Cu2BeHfTe4 (P-42m, tetragonal) | DFT-HSE06 | calculated band gap Eg: 1.96 eV
Na6CrO4(O2)2 (P21/m) | DFT-HSE06 | ΔEf: -1.35 eV/atom
Co6O7(OH)5 (P21/m, monoclinic) | r2SCAN+U | shear modulus: 109 GPa | elastic modulus (E): 268 GPa
TaO2F (P4/mbm) | DFT-HSE06 | calculated minimum direct band gap: 4.84 eV; vs experimental value: TaO2F (perovskite-type with empty A site, Pm-3m): band gap = 4.1 eV (powder, diffuse reflectance)
KTP-type KSnO(AsO4) | DFT-r2SCAN | ΔEf: -1.78 eV/atom
Ca3TeSeS (P63mc, hexagonal) | r2SCAN+rVV10 | ΔEf: -2.21 eV/atom
(0 0 1) Li2Y3CoC3 surface (P42/mmc, tetragonal) | PET-MAD, on structures that it relaxed and DFT didn't (remark: on (001), next to C, Li and Y) | N2 dissociation barrier starting from the gas-phase molecule, with energies and relaxed structures from a machine-learned interatomic potential: 0.47 eV | machine-learned force field (MLFF) energy of side-by-side N2 dissociation products at MLFF-optimized geometries: -1.30 eV
ThCo2P2 (P4/nmm, tetragonal) | DFT-r2SCAN | ρ: 9.32 g cm⁻³ | decomposition energy (negative if stable): -58 meV atom⁻¹ | cohesive energy: 5.47 eV/atom | electronic DOS g(EF): 0.29 per eV per atom
Pb2Mn3O8 (R-3m, rhombohedral) | r2SCAN+U+rVV10 | calculated minimum direct band gap: 1.70 eV
Ca3Pd12Ag (Im-3m), (211) surface | r2SCAN+rVV10 | surface energy γ: 1.60 J/m^2
LiMg7GeV15O32 (R3) | r2SCAN+U | bulk elastic modulus: 168 GPa
Ti2TaC2N (P63/mmc) | DFT-r2SCAN | net magnetization: 0.00 Bohr magnetons per atom